DFT results

Calculations on monoclinic HgCr2Al2O7 (C2/c) with PBE+U yield an enthalpy of formation of -2.28 eV atom⁻¹.
Calculations on Heusler TmAu2In with MACE-MPA-0 (machine-learned potential) yield an enthalpy of formation of -0.70 eV atom⁻¹.
Calculations on monoclinic ordered SnS0.75Te1.25 (Pm) with PET-OMat-S (machine-learned potential) (remark: doubtful: it includes the strain energy of another functional's geometry) yield an enthalpy of formation of -0.16 eV atom⁻¹.
With rev-vdW-DF2, we obtain for monoclinic TaPt2Se6 (C2/m) an enthalpy of formation of -0.43 eV atom⁻¹.
With PBEsol, we obtain for monoclinic Ga3B3As2Sb4 (Cm) an enthalpy of formation of 0.17 eV atom⁻¹.
With PET-OMAD-S (machine-learned potential), we obtain for orthorhombic Ta2As3 (Pnma) an enthalpy of formation of -0.38 eV atom⁻¹.
Calculations on B1 RbCl with PBE yield an enthalpy of formation of -1.99 eV atom⁻¹. Experiment gives it a formation enthalpy of -430.5 kJ/mol, or -2.231 eV/atom (298 K).
Calculations on Al2PCl (P3m1) with PBEsol (remark: doubtful: it includes the strain energy of another functional's geometry) yield an enthalpy of formation of -0.23 eV atom⁻¹.
With PET-OMAD-S (machine-learned potential), we obtain for trigonal In2AlN2Sb (P3m1) an enthalpy of formation of -0.19 eV atom⁻¹.
Calculations on rhombohedral InAl2GaO6 (R3) with PBE yield an enthalpy of formation of -2.30 eV atom⁻¹.
With LDA, we obtain for trigonal ordered HfS0.5Se1.5 (P3m1) an enthalpy of formation of -1.43 eV atom⁻¹.
Calculations on tetragonal CuMgS2 (P-4m2) with LDA yield an enthalpy of formation of -0.82 eV atom⁻¹.
With LDA, we obtain for NbSnReWS8 (Pmm2) an enthalpy of formation of -0.64 eV atom⁻¹.
With PBEsol, we obtain for monoclinic GaScO3 (C2/m) an enthalpy of formation of -2.84 eV atom⁻¹.
Calculations on hexagonal CuSe with r²SCAN+D3(BJ) yield an enthalpy of formation of -0.16 eV atom⁻¹. In experiments on it, the formation enthalpy is -39.6 kJ/mol (at 298 K, by calorimetry).
With PBEsol, we obtain for RhCu3 (Cmmm) an enthalpy of formation of 0.04 eV atom⁻¹.
Calculations on orthorhombic VSnS4 (Cmmm) with PET-OMat-S (machine-learned potential) yield an enthalpy of formation of -0.42 eV atom⁻¹.
With PBE+D3, we obtain for hexagonal In2GaAlS6 (P-6m2) (remark: doubtful: it includes the strain energy of another functional's geometry) an enthalpy of formation of -0.73 eV atom⁻¹.
With MACE-MPA-0 (machine-learned potential), we obtain for trigonal CaTiO2S (P3m1) an enthalpy of formation of -2.58 eV atom⁻¹.
Calculations on K4ZnPAs (R3m) with PET-OMAD-S (machine-learned potential) yield an enthalpy of formation of -0.40 eV atom⁻¹.
With PBE, we obtain for rhombohedral CoAl2B6 (R-3m) (remark: not the ground state) an enthalpy of formation of -0.03 eV atom⁻¹.
Calculations on tetragonal In2AlP2Sb (I-4m2) with PW91 yield an enthalpy of formation of -0.26 eV atom⁻¹.
With PBE, we obtain for tetragonal SrTiO3 (P4/mbm) an enthalpy of formation of -3.30 eV atom⁻¹. Experiment gives SrTiO3 (Pm-3m) a formation enthalpy of -1680.7 kJ/mol (298 K).
With PBEsol, we obtain for trigonal CdZn7S6Te2 (P3m1) an enthalpy of formation of -0.63 eV atom⁻¹.
With r²SCAN, we obtain for monoclinic Al4SnO8 (C2/m) (remark: doubtful: it includes the strain energy of another functional's geometry) an enthalpy of formation of -2.94 eV atom⁻¹.
With PBEsol, we obtain for BaSn2S3 (Cmcm) an enthalpy of formation of -0.60 eV atom⁻¹.
Calculations on monoclinic HfZrTi2S8 (P2/m) with SCAN (remark: doubtful: it includes the strain energy of another functional's geometry) yield an enthalpy of formation of -1.64 eV atom⁻¹.
With r²SCAN, we obtain for cubic ThGa12 (Fm-3m) an enthalpy of formation of 0.03 eV atom⁻¹.
Calculations on tetragonal Fe2Co3Pd3 (P4mm) with PET-OMat-S (machine-learned potential) yield an enthalpy of formation of -0.03 eV atom⁻¹.
Calculations on monoclinic Ta2H (C2/m) with PET-OMAD-S (machine-learned potential) yield an enthalpy of formation of -0.15 eV atom⁻¹. As measured, Ta2H (phase not stated) has a formation enthalpy of -32.6 kJ/mol (single crystal, 298 K).
Calculations on Cs2VPbI6 (Fm-3m) with LAK (remark: doubtful: it includes the strain energy of another functional's geometry) yield an enthalpy of formation of -1.33 eV atom⁻¹.
Calculations on hexagonal TaVSi4 (P6222) with r²SCAN yield an enthalpy of formation of -0.43 eV atom⁻¹.